Within OFR2, SrCa₂Ga (P4/mmm, No. 123) is found to have a volume per atom of 34.6 Å^3/atom. Within GGA-PBEsol, LuTaC2 (R-3m) is found to have a B0 of 235 GPa. Sc₂GeSb (R3̄m, No. 166) was studied in GGA-PBEsol, where its density of states N(E) averaged over approximately EF ± 0.2 eV equals 0.546 states/eV per atom and its avg. Fermi velocity vF equals 5.162 10⁵ m/s. Experiment gives Ba2SiO4 (Pnma) a volume of 15.84 Å³/atom (diffraction). Within r²SCAN, Ba2SiO4 (I4/mmm) is found to have a volume per atom of 14.0 Å^3/atom. Mg₃TaRh₄ (R3̄m, No. 166) was studied in rMS-RPBEl, where its volume per atom equals 15.2 Å^3/atom. Within HSE06, GaSiP (R3m) is found to have a theoretical electronic band gap of 1.67 eV. Within GGA-PBEsol, 1T-platinum ditelluride is found to have a B0 of 65 GPa. LaMgPd₂Zn (I4̄m2, No. 119) (on the lattice of SrMgPd2Zn) was studied in HSE06, where its density of states N(E) averaged over approximately EF ± 0.2 eV equals 0.424 states/eV per atom.